## orthorhombic Sb2Se3 in #62, two-dimensional structure, 1 layer
optB88-vdW results
ionization potential: 5.41 eV
experiment: Sb2Se3 (orthorhombic, Pbnm setting, Pnma): ionisation energy = 5.13 eV ((100) face, XPS valence band edge and secondary electron cut-off)

## In3P2Sb in #119, (100) facet, 6.5 Å film
PW91 results
ionization potential: 4.70 eV

## YSc2N3 in #12, (010) facet, 14.8 Å film
GGA-PBE results
ionization potential: 2.83 eV

## SiO2 in #33, (100) facet, 5.1 Å film
GGA-PBE results
ionization potential: 8.39 eV
experiment: SiO2 (amorphous): ionisation energy = 9.4 eV

## CsSrBr3 in Pnma, (001) surface, 8.1 Å film
HSE06@PBE results
ionization potential: 7.21 eV

## SnSi3 in #156, (11-20) facet, 4.0 Å film, hydrogen-capped
HSE results
ionization potential: 5.95 eV

## vacancy-ordered double perovskite Cs2SnCl6 in #225, (111) facet, 6.2 Å film
HSE06@PBE results
ionization potential: 7.81 eV

## SnScSbTe4, two-dimensional structure
HSE results
ionization potential: 5.21 eV

## zinc-blende InSb, (110) facet, 7.0 Å film
HSE results
ionization potential: 4.97 eV
experiment: ionisation energy = 4.77 eV (single crystal, (110) face, photoelectric threshold)

## In2Ga2AlP5 in R3m, (11-20) surface, 4.0 Å film
GGA-PBEsol results
ionization potential: 5.62 eV

## Pb3Cd2Te5 in #12, (100) facet, 12.8 Å film
GGA-PBEsol results
ionization potential: 4.87 eV

## rock-salt AgCl in Fm-3m, (001) surface, 10.9 Å film
rSCAN results
ionization potential: 5.69 eV
experiment: AgCl (Fm-3m): ionisation energy = 6 eV (photoemission threshold)

## Ti2N2O in #9, (010) facet, 5.1 Å film
LDA results
ionization potential: 6.28 eV

## Bi3SbSeTe5, two-dimensional structure
GGA-PBEsol results
remark: doubtful
ionization potential: 5.41 eV

## HfTiO4 in #31, (100) facet, 7.8 Å film
GGA-PBEsol results
ionization potential: 7.43 eV

## AlTaO4 in I41md, (110) surface, 4.6 Å film
HSE06@PBE results
ionization potential: 9.29 eV